Calculated properties

Calculations on In2GeSiO7 (space group Cm) (+0.8% biaxial strain in the (100) plane) with GGA-PBEsol yield an atomic volume of 13 Å^3/atom.

Calculations on Nb3VO8 (space group C2/m) with SCAN yield an average DOS within approximately ±0.4 eV of the Fermi level of 0.340 states/eV per atom, a spin polarization near the Fermi level of 41.37 % and a largest local magnetic moment (spin contribution) of 2.043 Bohr magnetons.

Calculations on a two-dimensional crystal of ordered PdSe0.5Te0.5 with HSE06 (remark: doubtful: this k-mesh is coarse for a metal) yield an electron work function of 4.9 eV.

With GGA-PBEsol, we obtain for In2Ga3AlN6 (space group Cm) a calculated band gap of 0.9 eV.

With GGA-PBE, we obtain for SnSi2O6 (space group C2) (remark: without LO-TO splitting) a highest optical phonon frequency at Γ of 1057 cm-1.

With GGA-PBEsol, we obtain for La2CrMnS6 (space group Fm-3m) a formation enthalpy of -1.3 eV/atom.

Calculations on Au5CuSn6 (space group P-3m1) with GGA-PBEsol yield an atomic volume of 22 Å^3/atom.

Calculations on Sn2NCl (space group P-4m2) with LDA (remark: without LO-TO splitting) yield a highest optical phonon frequency at Γ of 449 cm-1.

With GGA-PBE, we obtain for diamond-cubic Ge (space group Fd-3m) an atomic volume of 25 Å^3/atom. Measurements on it find a volume of 22.63 Å³/atom (298 K, diffraction).

With GGA-PBE, we obtain for SrFeCO2 (space group P4/mmm) a lowest Γ-point phonon frequency excluding acoustic modes (imaginary reported as negative) of -313.2 cm-1.

With GGA-PBE, we obtain for Zr3Ta3Ga4 (space group Amm2) an average DOS within approximately ±0.2 eV of the Fermi level of 0.706 states/eV per atom.

With GGA-PBE, we obtain for MgZn5O6 (space group R3) (under 4 GPa) a relative change in volume ΔV/V0 of -2.894 %.

With PW91, we obtain for HfTi5C3N3 (space group Pm) (shear strain of +3% between the [001] and [010] directions) an average DOS within approximately ±0.4 eV of the Fermi level of 0.323 states/eV per atom.

With HSE06@PBE, we obtain for ordered Cd0.5Zn0.5Te (space group P-4m2) (-0.8% uniaxial strain parallel to [001]) a calculated band gap of 1.5 eV.

Calculations on SnSiO3 (space group Cm) with SevenNet-l3i5+D3(BJ) (machine-learned potential) yield a bulk modulus B of 64 GPa.

With PBE+U, we obtain for CsGdCdSe3 (space group Cmcm) an atomic volume of 34 Å^3/atom. In the lab, it shows a volume of 31.48 Å³/atom (153 K, diffraction).

With PBE0, we obtain for Li4VCO6 (space group C2) a magnetic moment of 0.1 Bohr magnetons per atom.

With SevenNet-l3i5 (machine-learned potential), we obtain for Lu2YAl3O9 (space group Cmmm) a formation enthalpy of -3.2 eV/atom.

Calculations on Na2CrFeF6 (space group C2/m) (ε_biax = -3% in the (001) plane, all other strains zero) with CHGNet 0.3.0 (machine-learned potential) yield a strain-induced change in total energy of 7.293 meV per atom and a mean in-plane stress (negative in compression) of -3.436 GPa.

Calculations on MnCoSn4 (space group I422) with GGA-PBE (remark: not the ground state) yield an average DOS within approximately ±0.2 eV of the Fermi level of 0.715 states/eV per atom, a spin polarization near the Fermi level of -28.39 % and a largest local magnetic moment (spin contribution) of 2.682 Bohr magnetons.

With PET-MAD-S 1.6 (machine-learned potential), we obtain for CsCd4As3 (space group P4/mmm) an atomic volume of 28 Å^3/atom. As measured, CsCd4As3 (P4/mmm) has a volume of 27.29 Å³/atom (200 K, diffraction).

Calculations on a two-dimensional crystal of ReMoS4 with LDA yield an average DOS within approximately ±0.2 eV of the Fermi level of 0.482 states/eV per atom.

Calculations on ordered GaAs0.75Sb0.25 (space group R3m) with LDA yield an atomic volume of 24 Å^3/atom.

With SevenNet-0 (machine-learned potential), we obtain for SrAl2HfO6 (space group I-42m) (remark: without LO-TO splitting) a highest optical phonon frequency at Γ of 746 cm-1.

With PBE+D3(BJ), we obtain for AlB5P6 (space group Amm2) (under 1 GPa) an atomic volume of 16 Å^3/atom.

Calculations on LiLuCrO4 (space group P4/nmm) with PBE+U yield a calculated band gap on the k-point mesh, which may exceed the true gap (0 if below 0.1 eV) of 0.00 eV.

With r²SCAN, we obtain for cubic ReO3 (space group Pm-3m) (relaxed from Pm-3m) a formation enthalpy of -1.8 eV/atom. Measurements on it find a formation enthalpy of -605 kJ/mol, or -1.57 eV/atom.

Calculations on spinel Co3S4 with revPBE yield an average DOS within approximately ±0.4 eV of the Fermi level of 0.606 states/eV per atom.

With GGA-PBE, we obtain for CaCdAsI (space group Pmm2) a lowest Γ-point phonon frequency excluding acoustic modes (imaginary reported as negative) of 31.93 cm-1.

With SevenNet-l3i5 (machine-learned potential), we obtain for NbSiC2 (space group P63mc) (remark: without LO-TO splitting) a highest optical phonon frequency at Γ of 709 cm-1.

With GGA-PBE, we obtain for MnFe2Pd3 (space group Pmmm) (on the lattice of MnFe2Ni3) an average DOS within approximately ±0.2 eV of the Fermi level of 1.005 states/eV per atom, a spin polarization near the Fermi level of 22.64 % and a largest local magnetic moment (spin contribution) of 2.391 Bohr magnetons.

With LAK, we obtain for ordered Mg0.5Cd0.5Se0.25Te0.75 (space group Cm) (+0.8% uniaxial strain parallel to [001]) a calculated band gap of 1.9 eV.